Computed values

Formula  Space group  Functional  Remark  Result  experiment
Ti2MnB6  R-3m  hybrid DFT (HSE06)  -  volume 8.5 Å³ per atom  -
MoPt$_{3}$  P6$_{3}$/mmc  HISS  -  computed band gap 0.00 eV  -
Ge2 S1 Se2 Sn2 Te1  Cm  SevenNet-0 (machine-learned potential)  doubtful: it relaxed to a cell whose proportions differ from the given one's by over 8%  formation energy -0.30 eV per atom  -
RbBa$_{2}$TaO$_{5}$  Immm  hybrid DFT (HSE06)  -  electron effective mass 1.43 electron masses  -
Sr$_{2}$BN$_{2}$Cl  R$\bar{3}$m  PET-OMat-S (machine-learned potential)  -  bulk modulus 45 GPa  -
YAu$_{5}$  F$\bar{4}$3m  DFT-PBEsol  -  bulk modulus 145 GPa  -
MgMnO3  R-3  DFT (r2SCAN)  not the ground state  lowest optical phonon at the zone centre (negative if imaginary) 256.0 cm⁻¹  -
magnesium pyrovanadate  C2/m  DFT-PBEsol  -  volume 12.0 Å³ per atom  Mg2V2O7 (P-1): volume = 12.13 Å³/atom (diffraction)